DFT results

CoC4N2H8O4 [C2/m], neutral C vacancy defect (v_C) (3-fold site), 38-atom host supercell by r2SCAN+D3(BJ) (remark: doubtful) → calculated widest band gap in the vicinity of the Fermi level 1.514 eV, calculated electronic gap between occupied and empty levels 1.514 eV
Ga2AlN3 [Pm] by HSE06 → calculated widest band gap in the vicinity of the Fermi level 3.689 eV, calculated electronic gap between occupied and empty levels 3.689 eV; vs lab value: Ga2AlN3 (alloy, P63mc): band gap = 4.09 eV (film, photoluminescence peak)
Hg4SiSe6 [Cc], neutral Se vacancy defect (v_Se) (site 4 of 6), 44-atom host supercell by r2SCAN → calculated widest band gap in the vicinity of the Fermi level 0.737 eV, calculated electronic gap between occupied and empty levels 0.737 eV
monoclinic Rb2MoO4, substitutional S on the O site (S_O) (site 1 of 3), 1 of 16 replaced by PBEsol (remark: doubtful: it relaxed to a cell whose proportions differ from the given one's by over 8%) → calculated widest band gap in the vicinity of the Fermi level 3.337 eV, calculated electronic gap between occupied and empty levels 3.337 eV
SiO2 [Ibam], H substituting for O (site 1 of 2), 1 in 36 by HSEsol → calculated widest band gap in the vicinity of the Fermi level 3.860 eV, calculated electronic gap between occupied and empty levels 2.657 eV, total magnetic moment per cell 1 Bohr magnetons, maximum atom-resolved spin moment 0.132 Bohr magnetons; vs lab value: undoped SiO2 (phase not stated): band gap = 9.0 eV (300 K)
VNbO4 [Pmma], substitutional Hf on the Nb site (Hf_Nb), 1 of 4 replaced by r2SCAN → calculated widest band gap in the vicinity of the Fermi level 1.781 eV, calculated electronic gap between occupied and empty levels 0.000 eV
PbN2S2 [P212121], neutral N vacancy defect (v_N) (1-fold site), 40-atom host supercell by rVV10 → calculated widest band gap in the vicinity of the Fermi level 0.478 eV, calculated electronic gap between occupied and empty levels 0.312 eV
MnBiVO5 [P-1] by PBEsol → calculated widest band gap in the vicinity of the Fermi level 0.924 eV, calculated electronic gap between occupied and empty levels 0.924 eV; vs lab value: band gap = 1.8 eV (powder, diffuse reflectance)